Within HSE06+D3, In4Sb3As [P-43m] is found to have a calculated E_g of 0.43 eV.

Substitutional vanadium on the Mo site in MoO12Y6 [R-3] was studied in r2SCAN, against HSE06's band edges, where its donor level below the CBM equals 2.44 eV, its acceptor transition level relative to the valence band maximum equals 1.20 eV and its depth ΔE of the deepest defect level from the closer of E_c and E_v equals 1.20 eV.

Within r2SCAN, an orthorhombic barium metaniobate(001) slab [C222_1] is found to have a specific surface energy of 0.97 J/m².

BaMn3O6 [P2_1/c] was studied in r2SCAN+U, where its bulk modulus B equals 95 GPa.

Within r2SCAN, C3TiZr2 [P-3m1] is found to have a fully quasi-harmonic mean linear thermal expansivity at T = 300 K computed with r2SCAN of 6.5 ×10⁻⁶ K⁻¹ and a degree of cancellation of the positive thermal expansivity contribution by negative-γ phonon modes at T = 300 K (r2SCAN meta-GGA) of 0.00 %.

Within r2SCAN, the (100) face of CaFeO3 (calcium ferrate(IV)) [Pnma] is found to have a r2SCAN-calculated hydrogen adsorption energy ΔE_H of -1.78 eV.

Within r2SCAN+rVV10, Ag2ZnGeTe3S [Cm] is found to have a crystallographic density D_x of 5.80 g/cm3, a decomposition energy ΔE_d (compound minus competing phases) of 86 meV per atom and an E_coh of 3.04 eV/atom.

Within DD-RSH-CAM, as a correction to r2SCAN, a Mg5O6Zn(10-1) slab [C2/m] is found to have an E_vac − E_VBM (DD-RSH-CAM) of 7.09 eV and an electron affinity (EA) from the DD-RSH-CAM hybrid functional of -0.39 eV.

In experiments on Te (amorphous), the formation enthalpy is 2.7 kcal/mol (298 K, relative to crystalline Te). Within r2SCAN+rVV10, trigonal Te [P3121] is found to have a ΔH_f of 0.00 eV/atom.

Within HSEsol, GeSb31Si16Zn16 [C2] is found to have a ΔH_f of -0.01 eV/atom.

Within r2SCAN, against HSE06's band edges, H at an interstitial site in β-iron tetraphosphide is found to have a donor level below the CBM of 0.47 eV, a depth ΔE of the deepest defect level from the closer of E_c and E_v of 0.47 eV, an acceptor transition level relative to the valence band maximum of 1.26 eV and a formation energy of H_i⁺ at the VBM of 0.80 eV.

Sb(BF4)F4 [P21/c] was studied in r2SCAN+rVV10, where its modulus of rigidity (G) equals 13 GPa and its modulus of elasticity equals 29 GPa.

Within r2SCAN, an AlMoZr(302) slab [Amm2] is found to have a specific surface energy of 2.20 J/m².

Within r2SCAN, AsCdPSi [I2_12_12_1] is found to have a crystallographic density D_x of 4.54 g/cm3 and a decomposition energy ΔE_d (compound minus competing phases) of 6 meV per atom.

Within r2SCAN, BSe3Y4 [Cmmm] is found to have a crystallographic density D_x of 5.43 g/cm3, a decomposition energy ΔE_d (compound minus competing phases) of 12 meV per atom and an electronic DOS g(E_F) of 0.25 per eV per atom.

Measurements on NiWO4 (P2/c) find a Curie-Weiss temperature of -91 K (along c, by magnetic susceptibility, on a single crystal). wolframite nickel(II) tungstate (transition: Néel) was studied in HSE06 fit to orders, where its MFA antiferromagnetic ordering temperature T_N by total-energy mapping with the HSE06 hybrid functional equals 43 K, its Curie-Weiss temperature from HSE06 energy mapping equals -18 K, its spin-wave bandwidth (HSE06, total-energy mapping) equals 16 meV and its spin-wave velocity v_sw from exchange constants fitted to magnetic orders in HSE06 equals 6.1 km/s.

Li3SbS4 [Pmn21] was studied in r2SCAN, where its m_e* equals 0.99 m₀.

an AlIr2Y2(011) slab [Immm] was studied in LDA, where its vacuum work function equals 3.73 eV.

Within r2SCAN+rVV10, an OSc6(11-20) slab [R-3] is found to have a specific surface energy of 1.46 J/m².

Within r2SCAN, CaIr8Y3 [R3m] is found to have a total magnetic moment per atom of 0.00 μB per atom.

Within r2SCAN, Be3Ni5 [P4/mmm] is found to have a ΔH_f of -0.33 eV/atom.

The (111) surface of SiBr2Cl2 [P21/c] was studied in r2SCAN+rVV10, where its specific surface energy equals 0.09 J/m².

K4Te4Zr [P4_2/nmc] was studied in r2SCAN+rVV10, where its total magnetic moment per atom equals 0.00 μB per atom.

F6Ni2Rb [Fd-3m] was studied in r2SCAN, where its ΔH_f equals -2.38 eV/atom.